First-principles data

DFT-PBEsol gives MgB in R-3m (remark: without LO-TO splitting) a highest zone-center phonon of 626 cm⁻¹.
GAM gives Ta2Ru in P4/mmm a formation energy of -0.28 eV per atom.
MACE-MPA-0 (machine-learned potential) predicts that MoAs$_2$ in P-6m2 (remark: doubtful: it relaxed to a cell whose proportions differ from the given one's by over 8%) has a volume of 18.7 Å³ per atom. Measurements on MoAs2 (C2) find a volume of 16.77 Å³/atom (diffraction).
SevenNet-0 (machine-learned potential) gives HfTiWC2 in R3m a shear modulus (Hill average) of 89.96 GPa, a Young's modulus (Hill average) of 242.7 GPa, an elastic constant C11 of 379.1 GPa, an elastic constant C12 of 171.2 GPa, an elastic constant C13 of 223.8 GPa and an elastic constant C33 of 441.3 GPa.
DFT-r2SCAN gives CuAgYLa in P4mm a density of 6.903 g/cm³, a mean distance to the nearest neighbour of 3.062 Å, a lattice constant a of 3.604 Å, a lattice constant c of 7.394 Å and a mean distance from the Cu site to its 13 nearest neighbours of 3.263 Å.
LDA+SOC gives GaRh$_2$Mn in Fm-3m (under uniaxial strain of +1.5% in the [001] direction, other dimensions fixed) a density of states within about 0.2 eV of the Fermi level of 0.636 states/eV per atom, a largest spin moment on one atom of 3.308 μB and a largest orbital moment on one atom, in size of 0.038 μB.
DFT-r2SCAN predicts that W3TiCN3 in P4mm has a density of 13.26 g/cm³, a mean distance to the nearest neighbour of 2.110 Å, a lattice constant a of 2.965 Å, a lattice constant c of 9.310 Å and a mean distance from the W site to its 6 nearest neighbours of 2.218 Å.
DFT-r2SCAN gives Cd3ZnTe4 in Pmm2 an electron effective mass of 0.10 electron masses.
HISS predicts that TcRb$_2$CsO$_4$ in I-4 has a lowest optical phonon at the zone centre (negative if imaginary) of 48.27 cm⁻¹.
DFT-PBEsol gives Zn$_3$CdSeTe$_3$ in Pmm2 (remark: without LO-TO splitting) a highest zone-center phonon of 202 cm⁻¹.
DFT-PBEsol gives MgBaC$_2$O$_6$ in R-3 an electron effective mass of 1.01 electron masses.
PBEsol+D3(BJ) predicts that delafossite CuLaO$_2$ in R-3m has a lowest optical phonon at the zone centre (negative if imaginary) of 111.1 cm⁻¹.